Simulation summary

At the PBE+D3(BJ) level, In₃GaSe₂S₂ (P3m1, #156) (biaxial ε∥ = +3%, (0001) plane) shows a strain energy per atom of 11.26 meV per atom and an average in-plane stress (tensile positive) of 2.269 GPa.

At the PET-MAD-S 1.6 (machine-learned potential) level, YScAuGa (P-43m, #215) shows a V/N of 21.1 Å3/atom.

At the DFT (PBE) level, In₃ScO₆ (R3, #146) shows a bulk modulus K of 157 GPa.

At the PW91 level, MoFeIr₂B₂ (Pmn2₁, #31) (biaxial ε∥ = +2%, (010) plane) shows a density of states within about 0.4 eV of the Fermi energy of 0.589 states/eV per atom, a spin polarization near the Fermi level of -10.55 % and a largest atomic spin magnetic moment of 2.516 μB.

According to PET-OMat-S (machine-learned potential), AuSrH₃ (Pm-3m, #221) has a V/N of 12.5 Å3/atom.

As measured, unstrained Mo2N (I41/amd) has a volume of 11.76 Å³/atom (diffraction). At the CHGNet 0.3.0 (machine-learned potential) level, tetragonal dimolybdenum nitride (+2% [001] uniaxial strain) shows a V/N of 12.2 Å3/atom.

At the PBE+U level, K₂NaFe₂F₇ (Ccce, #68) shows a net magnetic moment μ of 0.00 μ_B/atom.

Experimentally, unstrained SrRuO3 (Pnma) has a volume of 12.08 Å³/atom (diffraction). At the DFT (PBE) level, SrRuO3 (I4/mcm) (-2.4% biaxial strain in the (001) plane) shows a V/N of 12.1 Å3/atom.

At the PET-OMat-S (machine-learned potential) level, B₂Te₅ (I4/m, #87) (remark: without LO-TO splitting) shows a highest-frequency Γ mode without LO–TO splitting of 624 cm-1.

At the PW91 level, MgNiO₂ (R-3m, #166) (biaxial ε∥ = +1.2%, (0001) plane) shows a largest atomic spin magnetic moment of 1.546 μB.

At the PET-OMat-S (machine-learned potential) level, ordered GeS₀.₁₂₅Te₀.₈₇₅ (Pmmm, #47) shows a V/N of 26.2 Å3/atom.

According to r2SCAN meta-GGA, Mg₂TiSiO₆ (R3, #146) has a V/N of 9.4 Å3/atom.

At the DFT (PBEsol) level, BaAl2HfO6 (P4/mmm) shows a calculated band gap Eg of 2.00 eV.

At the DFT (PBE) level, ordered Mg₀.₂₅Zn₀.₇₅O (P3m1, #156) (biaxial ε∥ = +0.5%, (0001) plane) shows a lowest zone-centre optic mode frequency (negative when imaginary) of 71.43 cm-1.

According to MACE-MPA-0 (machine-learned potential), Al4BiAs2Sb (R3m) has a ΔHf of -0.21 eV atom⁻¹.

According to DFT (PBE), HfTaFe₄ (P6₃mc, #186) (biaxial ε∥ = -0.75%, (0001) plane) has a density of states within about 0.4 eV of the Fermi energy of 1.145 states/eV per atom, a spin polarization near the Fermi level of -11.77 %, a largest atomic spin magnetic moment of 1.557 μB and an average in-plane stress (tensile positive) of -2.079 GPa.